Computed values

PBEsol run on HgZnSe2 (P-4m2) finished: theoretical energy gap = 0.0 eV
HSE06+D3(BJ) run on trigonal Se3TeVW (P3m1, #156), in the unit cell of TaWSe3Te (remark: doubtful) finished: theoretical energy gap = 0.4 eV
PBEsol run on monoclinic Cl8Hg2PdRb2 (C2/m, #12) finished: theoretical energy gap = 1.8 eV
evGW@r²SCAN run on tetragonal AgCdGeNaSe4 (I-4, #82), +1% strain along [100], no Poisson relaxation finished: theoretical energy gap = 2.2 eV
HSE06 run on trigonal Al4GaInP6 (P3m1, #156), biaxially strained by -1% in the (0001) plane finished: theoretical energy gap = 1.7 eV
AM05 run on monoclinic Ca2O7P2 (C2/m, #12) finished: theoretical energy gap = 5.4 eV; vs lab value: Ca2O7P2 (phase not stated): optical gap = 8.3 eV
MN15 run on orthorhombic ordered Cd0.25Zn0.75Se (Pmm2, #25) finished: theoretical energy gap = 3.2 eV; vs lab value: Cd0.25Zn0.75Se (alloy, F-43m): band gap = 2.46 eV (film, 15 K, photoluminescence)
LDA run on InAl3P2Sb2 (Cm) finished: theoretical energy gap = 0.9 eV
LDA (VWN) run on Au3Pd2 (Immm) finished: theoretical energy gap = 0.0 eV
HSE06 run on Nb3Sb (Pm-3n), -1.2% biaxial strain in the (110) plane finished: theoretical energy gap = 0.0 eV; vs lab value: unstrained Nb3Sb (Pm-3n): band gap = 0 eV (a metal, no gap)
PBEsol run on chalcopyrite As2GeZn (I-42d, #122), biaxially strained by +3.6% in the (001) plane finished: theoretical energy gap = 0.0 eV; vs lab value: unstrained As2GeZn (I-42d): band gap = 1.15 eV
WC run on TiCuAl4 (P3m1) finished: theoretical energy gap = 0.0 eV